DFT results

With r2SCAN+U, we obtain for rhombohedral BaMnB<sub>2</sub>O<sub>6</sub> in R-3 a largest spin moment within a sphere of 2.65 μB.

With r2SCAN+U, we obtain for tetragonal MnCs<sub>3</sub>F<sub>5</sub> in I4/mcm a largest spin moment within a sphere of 4.02 μB.

Calculations on Mg13Co in C2/m with DFT-r2SCAN yield a largest spin moment within a sphere of 1.29 μB.

Calculations on NbSiO4 in I41/amd with DFT-r2SCAN yield a largest spin moment within a sphere of 0.54 μB.

With DFT-r2SCAN, we obtain for orthorhombic Ir<sub>3</sub>Rh<sub>3</sub>Fe<sub>2</sub> in Pmmm a largest spin moment within a sphere of 3.28 μB.

Calculations on trigonal Re<sub>2</sub>PuBa<sub>3</sub>N<sub>8</sub> in P-3m1 with DFT-r2SCAN yield a largest spin moment within a sphere of 3.56 μB.

Calculations on triclinic FeSr<sub>2</sub>SbO<sub>6</sub> in P-1 with r2SCAN+U yield a largest spin moment within a sphere of 4.01 μB.

With DFT-r2SCAN, we obtain for tetragonal FeMoV<sub>4</sub> in P4/mmm a largest spin moment within a sphere of 2.24 μB.

Calculations on triclinic Fe<sub>2</sub>LiBr<sub>8</sub> in P-1 with r2SCAN+U+rVV10 yield a largest spin moment within a sphere of 3.83 μB.

Calculations on tetragonal Co<sub>2</sub>Zr<sub>2</sub>Sc in P4/mbm with DFT-r2SCAN yield a largest spin moment within a sphere of 1.22 μB, a mean spin splitting in the top 1 eV of filled states of 0.045 eV, a mean spin splitting in the bottom 1 eV of empty states of 0.049 eV, a largest spin polarisation of a current of 24 % and a best other order less best altermagnet of 31 meV per magnetic atom.

Calculations on orthorhombic BiTi<sub>3</sub>Hf<sub>2</sub> in Fmmm with DFT-r2SCAN yield a largest spin moment within a sphere of 0.57 μB.

With DFT-r2SCAN, we obtain for tetragonal AuRh<sub>2</sub>V<sub>2</sub> in P4/mbm a largest spin moment within a sphere of 0.96 μB and a best other order less best altermagnet of -9.3 meV per magnetic atom.

Calculations on RuO2 in P21/c with DFT-r2SCAN yield a largest spin moment within a sphere of 0.48 μB.

Calculations on monoclinic Ru<sub>2</sub>O<sub>5</sub> in C2/c with DFT-r2SCAN yield a largest spin moment within a sphere of 0.96 μB, a mean spin splitting in the top 1 eV of filled states of 0.087 eV, a mean spin splitting in the bottom 1 eV of empty states of 0.10 eV, a largest spin polarisation of a current of 32 % and a best other order less best altermagnet of 1.4 meV per magnetic atom.

Measurements on Au2USi2 (I4/mmm) find an ordered moment of 0.9 μB (for U, give or take 0.1, in an up-up-down pattern of equal moments, at 2 K, by neutron diffraction and magnetisation, on a single crystal). Calculations on tetragonal Au<sub>2</sub>USi<sub>2</sub> in P4/nmm with DFT-r2SCAN yield a largest spin moment within a sphere of 2.62 μB.

Calculations on Rb2FeSe3 in Cmcm with r2SCAN+rVV10 yield a largest spin moment within a sphere of 3.41 μB.

Calculations on monoclinic Cu<sub>3</sub>In<sub>2</sub>P<sub>4</sub>O<sub>16</sub> in P2<sub>1</sub>/c with r2SCAN+U yield a largest spin moment within a sphere of 0.75 μB, a mean spin splitting in the top 1 eV of filled states of 0.015 eV, a mean spin splitting in the bottom 1 eV of empty states of 0.001 eV and a best other order less best altermagnet of 0.2 meV per magnetic atom.

Calculations on PdPt2F9 in C2 with DFT-r2SCAN yield a largest spin moment within a sphere of 0.85 μB.

With r2SCAN+U, we obtain for tetragonal NiMgF<sub>4</sub> in I4<sub>1</sub>md a largest spin moment within a sphere of 1.75 μB, a mean spin splitting in the top 1 eV of filled states of 0.057 eV, a mean spin splitting in the bottom 1 eV of empty states of 0.038 eV and a best other order less best altermagnet of 1.3 meV per magnetic atom.

Calculations on trigonal GaCrV in P3m1 with DFT-r2SCAN yield a largest spin moment within a sphere of 2.04 μB.

Calculations on rhombohedral OsSrCl<sub>6</sub> in R-3m with r2SCAN+rVV10 yield a largest spin moment within a sphere of 1.15 μB.

With DFT-r2SCAN, we obtain for Cr5Si3 in I4/mcm a largest spin moment within a sphere of 2.34 μB, a mean spin splitting in the top 1 eV of filled states of 0.033 eV, a mean spin splitting in the bottom 1 eV of empty states of 0.050 eV and a largest spin polarisation of a current of 16 %.

With r2SCAN+U, we obtain for orthorhombic VNiFrF<sub>6</sub> in Imma a largest spin moment within a sphere of 1.74 μB, a mean spin splitting in the top 1 eV of filled states of 0.013 eV, a mean spin splitting in the bottom 1 eV of empty states of 0.007 eV and a best other order less best altermagnet of 0.2 meV per magnetic atom.

Calculations on orthorhombic AlCoFrF<sub>6</sub> in Imma with r2SCAN+U yield a largest spin moment within a sphere of 2.64 μB, a mean spin splitting in the top 1 eV of filled states of 0.002 eV, a mean spin splitting in the bottom 1 eV of empty states of 0.00 eV and a best other order less best altermagnet of 0.1 meV per magnetic atom.